Simulation summary

monoclinic platinum diphosphide (space group C2/c), on the lattice of NiP2; DFT (PBE); mean nearest-neighbor separation: 2.164 Å; average distance from the Pt site to its 4 nearest neighbors: 2.240 Å
LaFe4Sb12 (space group Im-3), +2.25% biaxial strain in the (111) plane; DFT (PBEsol); average DOS within approximately ±0.4 eV of the Fermi level: 0.370 states/eV per atom; spin polarization P close to the Fermi level: -35.20 %; maximum site-projected spin moment: 0.273 μ_B; strain-induced change in total energy: 11.77 meV/atom; mean in-plane stress σ∥ (positive = tensile): 3.730 GPa
rhombohedral Hf2CN (space group R-3m), +1.5% uniaxial strain along [0001]; DFT (PBEsol); average DOS within approximately ±0.2 eV of the Fermi level: 0.232 states/eV per atom; strain-induced change in total energy: 3.491 meV/atom; uniaxial stress (+ tensile, − compressive): 6.394 GPa
hexagonal palladium monoxide (space group P6_3mc); DFT (PBEsol); mean atomic volume: 12 Å^3/atom; vs experimental value: PdO (P42/mmc): volume = 12.23 Å³/atom (diffraction)
Ru2FeNi (space group C2/m), +2.4% biaxial strain in the (001) plane, other dimensions held; PW91; total magnetic moment per atom: 0.6 μB/atom
orthorhombic silicon carbide (space group Imm2); DFT (PBE) (remark: without LO-TO splitting); maximum zone-center phonon frequency (no LO-TO splitting): 902 1/cm; vs experimental value: SiC (3-layer polytype, F-43m): highest zone-centre phonon = 795 cm⁻¹ (Raman)
rhombohedral In3Ga2Sb5 (space group R3m), -3% biaxial strain in the (0001) plane; DFT (PBEsol); a-axis length: 4.364 Å; cell parameter along the c axis: 56.16 Å; D_calc: 5.877 g/cm3; mean nearest-neighbor separation: 2.689 Å; shortest bond length from Sb to its first coordination sphere: 2.640 Å; maximum first-shell bond length around antimony: 2.812 Å
Hf2Li (space group I4/mmm); DFT (PBEsol); D_calc: 9.904 g/cm3; mean nearest-neighbor separation: 3.001 Å; a-axis length: 3.131 Å; cell parameter along the c axis: 12.45 Å; average distance from the Li site to its 12 nearest neighbors: 3.089 Å